compound & space group & method & remark & computed VBM–CBM gap [eV] & measured \\
\hline
tetragonal Ge1 Li2 Mg1 O4 & P4122, no. 91 & DFT-HSE06 & - & 5.81 & Ge1 Li2 Mg1 O4 (orthorhombic Pmn2_1, Pmn21): band gap 5.47 eV (powder, 300 K, diffuse reflectance spectroscopy) \\
monoclinic Ge1 Nb2 O6 & Cc, no. 9 & DFT-r2SCAN & - & 2.08 & - \\
trigonal O2 S1 Sm2 & P-3m1, no. 164 & DFT-HSE06 & 4f levels left out & 3.96 & - \\
monoclinic CaI2·2H2O & C2/m, no. 12 & DFT-HSE06 & - & 5.14 & - \\
monoclinic Ga1 Se1 & C2/m, no. 12 & r2SCAN+rVV10 & - & 1.44 & Ga1 Se1 (layered): band gap 2.05 eV (300 K, direct) \\
cubic Cl3 Ge1 Rb1 & P213, no. 198 & DFT-HSE06 & - & 4.69 & Cl3 Ge1 Rb1 (P21/m): optical gap 3.9 eV (powder, UV-visible absorption edge) \\
Hg4SiO4 & I41/a & DFT-r2SCAN & - & 1.90 & - \\
cubic Ca1 H6 Ir1 Rb1 & F-43m, no. 216 & evGW0 & - & 5.46 & - \\
monoclinic B1 Br1 Se1 & Cc, no. 9 & evGW0 & - & 3.78 & - \\
Rb3LuGe3O9 & Pna21 & DFT-r2SCAN & - & 3.69 & - \\
hexagonal Lu1 Si6 Th2 & P6/mmm, no. 191 & DFT-r2SCAN & - & 0.00 & - \\
trigonal ordered Mg3.5Cd0.5Ta2O9 & P3, no. 143 & DFT-HSE06 & - & 5.47 & - \\